PBEsol+U gives the (010) surface of MgZn2O3 (space group Cc) (14.5 Å film) (remark: doubtful: it includes the strain energy of another functional's geometry) a surface formation energy of 1.23 J/m2.
HSE06 gives the (11-20) facet of trigonal ordered LiBa0.5Sr0.5Sb (space group P-3m1, No. 164) (film 4.8 angstroms in thickness) an electron affinity of 2.15 eV.
PBEsol predicts that rhombohedral calcium bismuth sulfide (Ca2BiS) (space group R-3m, No. 166) has a density of states within about 0.4 eV of the Fermi energy of 0.285 states/eV per atom.
PBEsol gives monoclinic yttrium copper silver selenide (Y2CuAgSe4) (space group Pm, No. 6) a speed of sound (longitudinal, polycrystalline) of 3.880 km/s, a speed of sound (shear waves, polycrystal) of 2.010 km/s and a θD^el of 233.6 K.
PBEsol predicts that the (001) facet of tetragonal PaCl4 (protactinium tetrachloride) (space group I41/amd, No. 141) (film 7.5 angstroms in thickness) has an average distance from each atom to its closest neighbor of 2.628 Å, a slab thickness d between the centres of the outermost atoms of 6.230 Å and a shortest nearest-neighbor distance of 2.504 Å.
PBEsol predicts that orthorhombic scandium cobalt arsenide (Sc2CoAs) (space group Amm2, No. 38) has a density of states within about 0.4 eV of the Fermi energy of 0.739 states/eV per atom, a polycrystalline shear modulus in the Voigt-Reuss-Hill approximation of 57.03 GPa, a Young's modulus (Voigt–Reuss–Hill average) of 146.3 GPa, a VRH Poisson's ratio of 0.283, a speed of sound (longitudinal, polycrystalline) of 5.843 km/s and a speed of sound (shear waves, polycrystal) of 3.216 km/s.
HSE06 gives the (100) surface of Ca3Ag2F8 (space group P2/m) (6.7 Å film) a surface formation energy of 0.25 J/m2.
HSE06 gives the (11-20) surface of MgCu2Se2 (space group R-3m) (11.7 Å film) an electron affinity of 3.94 eV.
HSE12s predicts that Ir2ZnGa (space group Fm-3m) (remark: doubtful) has a density of states within about 0.4 eV of the Fermi energy of 0.214 states/eV per atom.
r2SCAN gives the (10-10) surface of Sr5Mg (space group R32) (8.1 Å film) (remark: doubtful: it includes the strain energy of another functional's geometry) a surface formation energy of 0.36 J/m2.
r2SCAN predicts that a (10-11) film of Y4Rh2Au (about 12 Å thick (on the ordered crystal's own axes), with Lu for the outermost Y) has a vacuum work function of 3.12 eV.
HSE06 predicts that the (001) surface of ZrNiGe (space group Pnma) (10.9 Å film) has a density of states within about 0.2 eV of the Fermi energy of 0.327 states/eV per atom.
MACE-MPA-0 (machine-learned potential) predicts that Ta3WB4 (space group Cm) has a polycrystalline shear modulus in the Voigt-Reuss-Hill approximation of 206.0 GPa, a Young's modulus (Voigt–Reuss–Hill average) of 520.1 GPa, a Γ-point frequency of the computational cell's topmost phonon branch of 619.3 cm-1, a mixing energy relative to WB and TaB in the Cmcm structure of -15.93 meV per atom, a VRH Poisson's ratio of 0.262 and a speed of sound (longitudinal, polycrystalline) of 6.668 km/s.
r2SCAN predicts that Np2Ni2In (space group P4/mbm) (remark: not the ground state) has a magnetic moment of 1.48 μB per atom.
r2SCAN predicts that a (100) film of CuFeSb (about 8 Å thick) has a vacuum work function of 4.54 eV.
r2SCAN predicts that a neutral vacant P site (4-fold site) in rhombohedral rubidium zinc phosphide (RbZn4P3) (space group R-3m, No. 166) (supercell of 32 atoms) (remark: doubtful: the moment doesn't fit the electron count, so bands are partly filled on this k-mesh) has a calculated E_LUMO − E_HOMO of 0.000 eV.
r2SCAN+D3(BJ)-ATM predicts that the (110) facet of cubic ordered SrMg0.5Zn0.5 (space group Fm-3m, No. 225) (film 8.4 angstroms in thickness) has a vacuum work function of 2.89 eV.
r2SCAN gives an Al atom occupying a Pt lattice site in tetragonal intermetallic YPtCuGa2 (space group P4/nmm, No. 129) (1 out of 6) a density of states within about 0.4 eV of the Fermi energy of 0.443 states/eV per atom.
r2SCAN+rVV10 predicts that the (100) facet of tetragonal YNiSiN (space group P4/nmm, No. 129) (film 5.4 angstroms in thickness) has a vacuum work function of 3.52 eV.
SevenNet-0 (machine-learned potential) gives orthorhombic Sc3RhGaAl2Sn2 (space group Amm2, No. 38) a bulk modulus K of 70 GPa.
EAM (force field) gives TaW2Mo8 (space group C2/m) a polycrystalline shear modulus in the Voigt-Reuss-Hill approximation of 123.8 GPa, a Young's modulus (Voigt–Reuss–Hill average) of 323.5 GPa, a VRH Poisson's ratio of 0.307, a speed of sound (longitudinal, polycrystalline) of 5.963 km/s, a speed of sound (shear waves, polycrystal) of 3.146 km/s and a θD^el of 416.5 K.
r2SCAN gives the (001) facet of orthorhombic intermetallic Ca3RhCu (space group Pmmn, No. 59) (film 19.4 angstroms in thickness) (remark: doubtful) a density of states within about 0.2 eV of the Fermi energy of 0.438 states/eV per atom.
HSE06+D3(BJ) gives trigonal Bi4Sb2Se3Te6 (space group P3m1, No. 156) a calculated largest energy gap near the Fermi level of 0.665 eV and a calculated E_LUMO − E_HOMO of 0.665 eV.
r2SCAN gives tetragonal WO3 (space group P4/ncc) an a-axis lattice constant of 5.220 Å and a c-axis length of 7.946 Å. In experiments on it, a = 5.288, c = 7.863 Å (diffraction).
PBEsol+U predicts that BaCu2O4 (space group I41/a) has a calculated largest energy gap near the Fermi level of 0.856 eV and a calculated E_LUMO − E_HOMO of 0.856 eV.
HSE06 predicts that orthorhombic intermetallic Pd3Au2Al (space group Cmmm, No. 65) has a density of states within about 0.4 eV of the Fermi energy of 0.222 states/eV per atom.
HSEsol gives an ultrathin sheet of tetragonal manganese iron sulfide (MnFeS2) (space group P-4m2, No. 115) (4-layer-thick film) (remark: doubtful) a vacuum work function of 5.80 eV.
WC gives the (010) facet of orthorhombic lanthanum copper oxide (LaCuO3) (space group Pbcm, No. 57) (film 19.0 angstroms in thickness) an E_vac − E_VBM of 4.57 eV.
OFR2 gives a neutral vacant La site (site 2 of 2) in monoclinic intermetallic La2YSc (space group Cm, No. 8) (36-atom cell, chemical potentials of the pure elements) (remark: doubtful: it includes the strain energy of another functional's geometry) a defect formation enthalpy ΔHf of 1.39 eV.
HSE06 gives trigonal intermetallic Fe2Co5Ni3 (space group P3m1, No. 156) (remark: doubtful: it includes the strain energy of another functional's geometry) an E_form of 0.03 eV per atom.
DD-PBE0+SOC predicts that a neutral vacant S site (site 2 of 3) in monoclinic ordered GeS0.375Se0.5Te0.125 (space group Pm, No. 6) (supercell of 32 atoms) has a calculated largest energy gap near the Fermi level of 0.854 eV and a calculated E_LUMO − E_HOMO of 0.854 eV.
N12-SX predicts that rhombohedral HgIn4P4S (space group R3m, No. 160) has a calculated smallest valence-to-conduction band gap at the same k-point of 1.318 eV.